Computed values

Q: What does SevenNet-l3i5 (machine-learned potential) give for Tl4O5Te (space group No. 87)?
A: The atomic volume is 21 Å³/atom.

When unstrained ZnS (15-layer polytype, R3m) is measured, the volume is 19.85 Å³/atom (diffraction).
Q: What does DFT-HSE06 give for 15R-ZnS (-1.5% uniaxial strain along [0001])?
A: The atomic volume is 20 Å³/atom.

Task: estimate the DFT-r2SCAN result for V2MoSi (space group Ama2).
Answer: atomic volume 13 Å³/atom

Q: What does r2SCAN+rVV10 give for ordered AlSn0.5Ge0.5SbTe4 (space group No. 6)?
A: The atomic volume is 30 Å³/atom.